| crystal | space group | case | measured | method | remark | result |
|---|---|---|---|---|---|---|
| Tm2NiAs2 | #194 | interstitial H (H_i) | - | r2SCAN meta-GGA | 4f moments left out | binding energy of a single interstitial H atom -0.03 eV; relaxation volume of one H interstitial 0.2 Å^3; change in total magnetic moment of the cell on adding one H atom 0.00 Bohr magnetons |
| La2Ir2Si | #15 | interstitial Al (Al_i) | - | r2SCAN meta-GGA | with one Ir atom pushed out of its site, with the framework broken | binding energy of a single interstitial Al atom -0.91 eV |
| ZrSn2 | Fddd | (131) surface | - | r2SCAN meta-GGA | - | r²SCAN adsorption energy of O -1.533 eV |
| CuInTe2 | I-42d | - | band gap 0.95 eV | HSE06 hybrid DFT | - | calculated minimum direct band gap 0.97 eV; calculated band gap including spin-orbit coupling 0.72 eV |